Calculated properties

At the a learned potential, on a structure that the potential relaxed and DFT didn't level, ordered Cs₄.₅Na₁.₅MnW₂O₁₂ (P3̄m1) shows a volume of the MLFF-optimized structure without DFT optimization of 19.58 Å^3/atom, a MLFF formation energy E_form of the MLFF-optimised structure without DFT re-optimisation of -2.133 eV atom⁻¹ and a MLIP energy above competing phases (MLIP-relaxed structure, no DFT relaxation) of 11 meV per atom.
Measurements on LaNiGa (P21/c) find a volume of 20.64 Å³/atom (diffraction). According to r2SCAN, LaNiGa (P2₁/c) has a mean atomic volume of 20.8 Å^3/atom.
According to r2SCAN+rVV10, the (20-1) surface of TaSe3 (P21/m) has an electron work function of 5.32 eV.
At the r2SCAN level, Al2Ge2O7 (C2/c) shows a net magnetic moment μ of 0.00 Bohr magnetons per atom.
At the r2SCANh level, BaRu₂Al₅ (C2/m) shows a mass density of 4.70 g/cc and an energy relative to the most stable decomposition products of 188 meV per atom.
According to r2SCAN, Fe₄AlSi₃(022̄1) (R3) has a surface formation energy of 2.09 J/m².
According to r2SCAN, RuPdCu (R-3m) has an incompressibility of 214 GPa.
According to r2SCAN, Lu₄Ta₁₂O₃₅Se (Cm) has a mean atomic volume of 12.3 Å^3/atom.
According to HSE06 with spin-orbit coupling where it matters, at 300 K, SrEr₂Te₄ (R3̄m) (carriers: electrons) (remark: without spin-orbit coupling) has a HSE06 electron DOS mass of 1.23 m_0.
At the r2SCAN+rVV10 level, GeSi₅C₆(0001) (P31m) (remark: may be polar) shows a surface formation energy of 3.91 J/m².
According to r2SCAN, Be₁₅Al₄O₂₁ (P31m) has a mean atomic volume of 7.4 Å^3/atom.
At the vdW-DF-cx level, ordered BiSe₀.₅S₁.₅ (Cmc2₁) shows a mass density of 6.60 g/cc.
When TaPt3 (Pmmn) is measured, the volume is 15.39 Å³/atom (diffraction). According to r2SCAN, TaPt3 (Pm-3m) has a mean atomic volume of 15.7 Å^3/atom.
According to the study of adsorption in HSE06+D4 (starting from r2SCAN's structures), the (0001) surface of Nb3Al2C2 (P-6m2) has an energy of adsorption of hydrogen from D4-corrected HSE06 of -0.44 eV.
At the r2SCAN level, CaLa₄ThO₈(NO₃)₂ (P1̄) shows a formation enthalpy of -2.67 eV atom⁻¹.
At the PBEsol level, ScRh₅Al₇ (Imm2) shows a formation enthalpy of -0.76 eV atom⁻¹.